Computed values

With GGA-PBEsol, we obtain for YLu3Zr2P6 (Amm2) (-1.5% equibiaxial strain in (010)) a lowest zone-centre optic mode frequency (negative when imaginary) of 80.34 cm^-1. Experimentally, Mn2N (P63/mmc) has a = 2.83 Å (ζ, hP3). Experimentally, Mn2N (phase not stated) has a density of 6.572 g/cm³ (X-ray density). With r²SCAN, we obtain for Mn2N (P6_3/mmc) a length of lattice vector a of 2.606 Å, a length of lattice vector c of 8.761 Å, a ρ of 7.984 g/cc, an average nearest-neighbour interatomic distance of 1.946 Å, a shortest N–neighbor distance in the first coordination shell of 1.946 Å and a first-shell N bond distance (max.) of 1.946 Å. With vdW-DF2, we obtain for CuAl4 (R-3m) an electronic density of states near the Fermi level (within about 0.2 eV) of 0.399 states/eV per atom. In experiments on VO2 (Pnma), a = 9.446 Å (quoted from Muller and Joubert, on the paper's own axes). In experiments on unstrained VO2 (paramontroseite, orthorhombic, Pnma), the density is 4 g/cm³. With r²SCAN, we obtain for paramontroseite VO2 (-1% equibiaxial strain in (001)) a length of lattice vector a of 9.188 Å, a b lattice parameter of 2.807 Å, a length of lattice vector c of 4.848 Å, a ρ of 4.406 g/cc, an average nearest-neighbour interatomic distance of 1.842 Å and a shortest V–neighbor distance in the first coordination shell of 1.831 Å.